With DFT-LDA, we obtain for Ga4AlAs3Sb2 in R3m, no. 160 (biaxially strained by +2.4% in the (10-10) plane, cell otherwise fixed) a calculated band gap of 0.00 eV.
In experiments on unstrained NbCr2 (C15, Fd-3m), the density is 7.7 g/cm³ (298 K). With r2SCAN meta-GGA, we obtain for C15 NbCr2 in Fd-3m, no. 227 (+1.5% (001) biaxial strain) a density of 7.849 g/cm³, a mean distance to the nearest neighbour of 2.566 Å, a shortest distance from Cr to its first shell of neighbours of 2.437 Å, a longest distance from Cr to its first shell of neighbours of 2.481 Å and a strain normal to the (001) plane of -2.127 %.
With DFT (PBEsol), we obtain for In3Ga2AsSb4 in Imm2, no. 44 a volume of 30.8 Å³/atom.
In the lab, unstrained TiO2 (phase not stated) shows a static permittivity of 96 (ceramic, at 6 GHz, ±5%). With r2SCAN meta-GGA, we obtain for TiO2(B) in C2/m, no. 12 (uniaxial [010] strain of +1%) a static dielectric constant of 31.9.
Calculations on IrGe in Pnma, no. 62 (cell parameters taken from IrSi) with r2SCAN meta-GGA yield a mean distance to the nearest neighbour of 2.438 Å and a mean distance from the Ge site to its 8 nearest neighbours of 2.542 Å.
With DFT (PBEsol), we obtain for NiCoO2 in R-3m, no. 166 (+1.2% (0001) biaxial strain) a calculated band gap of 0.00 eV.
When WS2 (P63/mmc) at ambient pressure is measured, the volume is 17.68 Å³/atom (diffraction). With DFT-LDA, we obtain for 2H-WS2 in P63/mmc (at 1.5 GPa) a volume of 16.7 Å³/atom.
Experimentally, GeO2 (P42/mnm) has a highest zone-centre phonon of 873 cm⁻¹ (rutile-type, 300 K, micro-Raman spectroscopy). Calculations on rutile GeO2 in P42/mnm with DFT-LDA (remark: without LO-TO splitting) yield a highest zone-center phonon frequency of 841 cm-1.